DFT (PBEsol) gives Mg₂Si (magnesium silicide) in Fm-3m (+2.4% axial strain in the [111] direction) a lowest zone-center optical phonon frequency (negative if imaginary) of 248.7 cm^-1.
DFT (PBEsol) predicts that MgCuBi in F-43m (on the lattice of MgCuSn) has an average nearest-neighbor distance ⟨dNN⟩ of 2.666 Å and an average of the 4 shortest interatomic distances from the Bi site of 2.666 Å.
optB88-vdW gives rocksalt strontium sulphide (+1.2% axial strain in the [111] direction) an electron band mass of 0.45 m₀.
r2SCAN meta-GGA predicts that rock-salt TiN in Fm-3m has a room-temperature resistivity of 16.9 uOhm cm. As measured, it has a resistivity of 25 μΩ cm (face-centred cubic, 298 K).
PET-OMAD-S (machine-learned potential) predicts that Hf₂Ge in I4/mcm (+2.4% biaxial strain in (001), no Poisson relaxation) has an E_strain of 17.73 meV per atom and an average in-plane stress (σxx + σyy)/2 (tensile > 0) of 6.015 GPa.
GLLB-SC predicts that cristobalite-type BPO4 in I-4 (+3% biaxial strain in the (100) plane, other dimensions held) has a hole eff. mass (directional harmonic avg.) of 4.279 m₀.
DFT-LDA predicts that perovskite potassium magnesium trifluoride in Pm-3m (remark: without LO-TO splitting) has an ω_max(Γ) of 524 cm^-1. Experiment gives it a highest zone-centre phonon of 456.7 cm⁻¹ (single crystal, infrared reflectivity at room temperature).
DFT-LDA predicts that delta-tungsten mononitride has a density of electronic states g(E) within roughly 0.2 eV on either side of the Fermi level of 0.478 states/eV per atom and an average band velocity magnitude at EF of 7.480 10⁵ m/s.